With HSE06, we obtain for Ba3In2O6 (I4/mmm) a calculated E_g of 2.1 eV. Experimentally, Ba3In2O6 (I4/mmm) has a band gap of 2.8 eV (tetragonal, powder).
With r2SCAN, we obtain for KTlSe3 (P21/c) a calculated E_g of 1.0 eV.
Calculations on ZrMoO5 (C2/c) with HSE06 yield a calculated E_g of 3.6 eV.
Calculations on ZnGaAlS4 (I-4) with HSE06 yield a calculated E_g of 4.1 eV.
With r2SCAN+U, we obtain for raspite-type PbWO4 a calculated E_g of 3.2 eV. In experiments on PbWO4 (P21/c), the optical gap is 3.75 eV (6 K, exciton band from reflectance with Kramers-Kronig analysis).
With PBEsol, we obtain for ZrTiCr4 (P-3m1) a calculated E_g of 0.0 eV.
Calculations on orthorhombic ZnSiN2 (Pna2_1) with HSE06 yield a calculated E_g of 4.8 eV.
With evGW0, we obtain for Al4CO4 (Cmc21) a calculated E_g of 6.5 eV.
Calculations on LaZrTa3O11 (C2) with HSE06 yield a calculated E_g of 5.0 eV.
With r2SCAN+rVV10, we obtain for C6O2F4 (P2_1/c) a calculated E_g of 1.8 eV.
With r2SCANh, we obtain for Ba2Sc2O5 (Pbam) a calculated E_g of 3.9 eV.
With r2SCAN, we obtain for DyAgSn (P63mc) (remark: 4f levels left out) a calculated E_g of 0.0 eV.